Computed values

## Mo3 S6 Se2 W1 in Cm, No. 8
GFN1-xTB (tight binding) results
remark: doubtful: it relaxed to a cell whose proportions differ from the given one's by over 8%
frequency of the lowest Γ-point optical mode (negative values denote imaginary frequencies): 20.46 cm⁻¹

## delta′-NbN, NiAs-type input structure
DFT (PBEsol) results
average volume per atom: 10.7 Å3/atom
measured: volume = 10.55 Å³/atom (diffraction)

## Ge3N2O3 in Cmc21
DFT (PBEsol) results
formation enthalpy: -0.89 eV/atom

## O4 Si1 Ti1 in Pmma, No. 51
DFT (PBE) results
d_max from Si to its first coordination shell: 1.633 Å

## Cd2 Mg1 O6 Zn3 in Cm, No. 8
r2SCAN meta-GGA results
average electron effective mass: 0.18 m_e

## Br2 Cs4 F1 H1 in Cmmm, No. 65, (010) biaxial strain, ε = -2.4%
DFT (PBE) results
remark: doubtful
hole effective mass m_h* harmonically averaged over directions: 5.922 m_e

## marcasite-type FeP2 in Pnnm, +4.5% biaxial strain in the (001) plane
DFT-LDA results
remark: doubtful: the gap is so narrow that the bands may be crossed or inverted
calculated E_g (direct): 0.619 eV

## As1 Ga3 Sb2 in I4̄m2, No. 119, (001) biaxial strain, ε = +3%
MACE-MPA-0 (machine-learned potential) results
strain energy: 9.880 meV/atom
mean biaxial stress (tension positive): 1.858 GPa